First-principles data

PET-MAD-S 1.6 (machine-learned potential) gives In2AlAsSb2 (space group C2/m) a cell volume per atom of 26.3 Å^3/atom. vdW-DF-C09 gives InGa2As3 (space group R3) a cell volume per atom of 25.2 Å^3/atom. r2SCAN gives Zr2WMoN4 (space group Cm) a cell volume per atom of 11.1 Å^3/atom. r2SCAN gives trigonal TiNb₅CN₅ (space group P3m1, trigonal) (at 8 GPa) a cell volume per atom of 10.4 Å^3/atom. GFN1-xTB (tight binding) gives orthorhombic ordered Ga₀.₇₅Al₀.₂₅As (space group Amm2, orthorhombic) a cell volume per atom of 23.4 Å^3/atom. PBE+D3(BJ) predicts that orthorhombic ordered Mg₀.₂₅Cd₀.₅Zn₀.₂₅Se (space group Imm2, orthorhombic) has a cell volume per atom of 27.0 Å^3/atom. LDA predicts that AlB3P4 (space group P-6m2) has a cell volume per atom of 17.5 Å^3/atom. r2SCAN predicts that rhombohedral YAlO₃ (space group R32, rhombohedral) has a cell volume per atom of 11.4 Å^3/atom. Measurements on YAlO3 (P63/mmc) find a volume of 12.34 Å³/atom (diffraction). PBE predicts that rhombohedral LaYAl₂O₆ (space group R32, rhombohedral) (+0.5% uniaxial strain along [0001]) has a cell volume per atom of 10.9 Å^3/atom. PBE predicts that tetragonal Tl₂SbBi (space group P4̄m2, tetragonal) has a cell volume per atom of 41.1 Å^3/atom.